Computed values

B1WC run on trigonal Cl1 Cs1 O6 Ti1 (space group P312), -1.2% biaxial strain parallel to (0001) finished: calculated minimum vertical band gap = 3.064 eV
r²SCAN+rVV10 run on GeAlSbSe (space group P3m1) (remark: doubtful) finished: harmonic mean of the directional hole effective masses = 0.231 mₑ
PBEsol+SOC run on orthorhombic Ac1 Br2 I1 (space group Cmcm) finished: calculated band-gap energy = 2.45 eV
HSE06 run on Al2SSe2 (space group Cc) finished: calculated minimum vertical band gap = 3.697 eV
N12 run on LiCd2InTe4 (space group I-42m) finished: calculated band-gap energy = 1.12 eV
SevenNet-l3i5 (machine-learned potential) run on hexagonal Ni3 W1 (space group P6₃/mmc) finished: θD from elastic constants = 332.6 K
PBEsol run on tetragonal C1 Nb1 Ti1 (space group P4/nmm) finished: mean atomic volume = 13.3 Å^3/atom
HSEsol run on wurtzite ZnTe (space group P63mc), +0.75% biaxial strain in the (10-10) plane finished: calculated band-gap energy = 2.03 eV [experimental value: ZnTe (P63mc): band gap 2.3 eV (nanostructure, micro-photoluminescence of single nanowires at room temperature)]
r2SCAN run on trigonal disodium selenide (space group P3̄m1) finished: calculated band-gap energy = 1.62 eV
r2SCAN run on orthorhombic Cl2 Cs2 F3 Zn1 (space group Cmmm) finished: density = 4.180 g/cm^3, mean nearest-neighbor separation = 2.354 angstrom, lattice parameter along the a axis = 7.825 angstrom, lattice parameter b = 11.10 angstrom, c-axis lattice parameter = 4.200 angstrom, avg. NN distance (F) = 1.959 angstrom
HSE06 run on tetragonal La6 Mn1 N2 Zn1 (space group I4/mmm), +1.2% biaxial strain parallel to (110) finished: electronic DOS in a window of about ±0.2 eV centered on the Fermi energy = 0.563 states/eV per atom, degree of spin polarisation around EF = -33.21 %, largest atomic spin magnetic moment = 4.861 Bohr magnetons
r2SCAN run on tetragonal Nb3 Ta2 Ti1 (space group P4/mmm), under uniaxial strain of +3% in the [110] direction finished: electronic DOS in a window of about ±0.2 eV centered on the Fermi energy = 1.603 states/eV per atom, strain energy = 4.076 meV/atom, uniaxial tensile stress (negative in compression) = 2.774 GPa
PBEsol run on orthorhombic H2 I1 K1 S1 (space group Pmma) finished: formation enthalpy = -0.75 eV atom⁻¹
PBEsol run on trigonal Be1 Cd1 S4 Zn2 (space group P3m1) finished: harmonic mean of the directional hole effective masses = 0.550 mₑ, Hill shear modulus = 30.33 GPa, Young's modulus (Voigt–Reuss–Hill average) = 80.15 GPa, elastic constant C11 = 109.6 GPa, elastic constant C12 = 53.23 GPa
r2SCAN run on cubic Al1 Co2 V1 (space group Fm3̄m) finished: magnetization M = 0.50 μB/atom [experimental value: saturation moment per atom 0.487 μB (Heusler)]
PBEsol run on rhombohedral Al1 B1 N2 (space group R3m), 5 GPa (remark: without LO-TO splitting) finished: maximum zone-center phonon frequency (no LO-TO splitting) = 1169 cm^-1
r2SCAN run on trigonal As1 Ga1 H1 Na1 (space group P3m1) finished: formation enthalpy = -0.44 eV atom⁻¹
rev-vdW-DF2 run on tetragonal Ge2 La1 Pt1 Si1 (space group I4mm) finished: electronic DOS in a window of about ±0.2 eV centered on the Fermi energy = 0.280 states/eV per atom, Hill shear modulus = 43.01 GPa, Young's modulus (Voigt–Reuss–Hill average) = 112.9 GPa, elastic constant C11 = 149.8 GPa, elastic constant C12 = 79.00 GPa, elastic constant C13 = 73.95 GPa
r²SCAN+SOC run on cubic Al1 Ge1 Ni1 (space group F4̄3m), 8 GPa finished: mean atomic volume = 13.8 Å^3/atom
r2SCAN run on Cs2PbCl5Br (space group I4mm) finished: formation enthalpy = -1.59 eV atom⁻¹
r²SCAN+rVV10 run on NiTeSe4 (space group P-1) finished: mean atomic volume = 22.7 Å^3/atom
r²SCAN+D3(BJ) run on CdI2-type stannic selenide, under uniaxial strain of +0.75% in the [11̄00] direction finished: mean atomic volume = 26.4 Å^3/atom [experimental value: unstrained SnSe2 (P-3m1): volume 25.73 Å³/atom (diffraction)]
GFN1-xTB (tight binding) run on triclinic Al2 As4 Ga3 In1 P2 (space group P1) finished: compression modulus = 63 GPa
PBEsol run on CsRbAlGaS4 (space group C2) finished: compression modulus = 16 GPa
PBEsol run on monoclinic In2 Ir1 (space group C2/m), +4.5% biaxial strain parallel to (001) (remark: without LO-TO splitting) finished: maximum zone-center phonon frequency (no LO-TO splitting) = 170 cm^-1
LDA run on hexagonal Sc2 Sn1 (space group P6₃/mmc) finished: electronic DOS in a window of about ±0.2 eV centered on the Fermi energy = 1.509 states/eV per atom
LDA run on tetragonal Al2 Ru3 Ta1 (space group P4/mmm) finished: formation enthalpy = -0.65 eV atom⁻¹
LDA run on tetragonal Al1 Re1 Si1 (space group P4/nmm) (remark: doubtful: it includes the strain energy of another functional's geometry) finished: formation enthalpy = -0.53 eV atom⁻¹
BLYP run on BaLaCd2Zn2 (space group P-3m1) finished: mean atomic volume = 29.4 Å^3/atom
PBEsol run on orthorhombic Ag1 Cu1 Fr2 S4 Ti1 (space group C222), under uniaxial strain of +1% in the [010] direction finished: strain energy = 0.338 meV/atom, uniaxial tensile stress (negative in compression) = 0.420 GPa
Stillinger-Weber (force field) run on orthorhombic Cd2 Se1 Te3 Zn2 (space group Pmm2) finished: mean atomic volume = 29.5 Å^3/atom
SevenNet-l3i5 (machine-learned potential) run on trigonal Co4 Fe1 Ni1 (space group P3m1) finished: Hill shear modulus = 100.4 GPa, Young's modulus (Voigt–Reuss–Hill average) = 258.9 GPa, elastic constant C11 = 335.0 GPa, elastic constant C12 = 145.9 GPa, elastic constant C13 = 113.3 GPa, elastic constant C33 = 431.5 GPa